Simulation summary

According to DFT-HSE06, Y4AsN3 (Pm-3m) has an average volume per atom of 17 Å3/atom.
According to DFT-r2SCAN, CsLi2Sb (cesium lithium antimonide) (Fm-3m) has an average volume per atom of 28 Å3/atom.
According to DFT-PBEsol, Rb3Cr3Se5S (Cm) has an average volume per atom of 23 Å3/atom.
According to PET-OMat-S (machine-learned potential), PdPt5Ag2 intermetallic (Immm) has an average volume per atom of 16 Å3/atom.
According to PBEsol+D3, HP3-SiS2 (remark: doubtful: it relaxed to a cell whose proportions differ from the given one's by over 8%) has an average volume per atom of 21 Å3/atom. In the lab, it shows a volume of 21.34 Å³/atom (diffraction).
According to DFT-r2SCAN, wolframite-type ScNbO4 (P2/c) has an average volume per atom of 12 Å3/atom.
At the DFT-HSE06 level, ordered Hg0.4Zn0.6S0.4Te0.6 (Imm2) (-2% uniaxial strain along [100]) shows an average volume per atom of 27 Å3/atom.
According to PET-OMat-S+D3(BJ) (machine-learned potential), As2Se3 (C2/m) (+1.5% uniaxial strain along [100]) has an average volume per atom of 23 Å3/atom. Measurements on unstrained As2Se3 (C2/m) find a volume of 23.13 Å³/atom (diffraction).
According to vdW-DF2, NaLi2VS2Se2 (Cmm2) has an average volume per atom of 32 Å3/atom.
At the PET-OMAD-S (machine-learned potential) level, CuAu-type NbIr (-1% uniaxial strain along [100]) shows an average volume per atom of 15 Å3/atom. In experiments on unstrained NbIr (P4/mmm), the volume is 15.66 Å³/atom (diffraction).
At the DFT-r2SCAN level, ordered BeS0.5Se0.5 (I-42d) (at 16 GPa) shows an average volume per atom of 14 Å3/atom.
According to optB88-vdW, LuH2I (R-3m) has an average volume per atom of 17 Å3/atom.